Computed values

Ga2 N4 Sn1 Zn1 (Pmm2) was studied in GAM, where its volume equals 13 Å3/atom.
Within r2SCAN0, perovskite YTiO$_{3}$ is found to have a computed energy of the lowest unoccupied state relative to the highest occupied state of 3.369 eV and a maximum atom-resolved spin moment of 0.753 μ_B. As measured, YTiO3 (Pnma) has an ordered moment of 0.753 μB (for Ti, 2 K, neutron powder diffraction).
D022 TaPd$_{3}$ (I4/mmm) was studied in HSEsol, where its DOS within ~0.4 eV of E$_{F}$ equals 0.270 states/eV per atom.
Within hybrid DFT (HSE06), a (001) slab of Cd1 Pb4 S5 (Immm) (film 10.3 angstroms in thickness) is found to have a mean nearest-neighbor separation of 2.852 angstrom, a height difference between the highest and lowest nuclei in the film of 8.190 angstrom and a shortest interatomic distance of 2.830 angstrom.
A (001) slab of Ca2 N5 W2 (C2/m) (film 22.8 angstroms in thickness) was studied in hybrid DFT (HSE06), where its computed electronic band gap equals 0.0 eV.
Within DFT-LDA, Cu2 Sn1 Te3 (Cm) is found to have a volume of 28 Å3/atom.
The point defect Sc$_\text{Ta}$ (site 1 of 2) in C6 Hf3 Nb1 Ta2 (P3m1) (1 of 6 replaced) was studied in OFR2 (remark: doubtful: it includes the strain energy of another functional's geometry), where its substitution energy equals -0.7 eV.
A (100) slab of Ba3 Ge2 In2 (Immm) (film 11.2 angstroms in thickness) was studied in BEEF-vdW (remark: doubtful: it includes the strain energy of another functional's geometry), where its surface energy equals 0.7 J/m^2.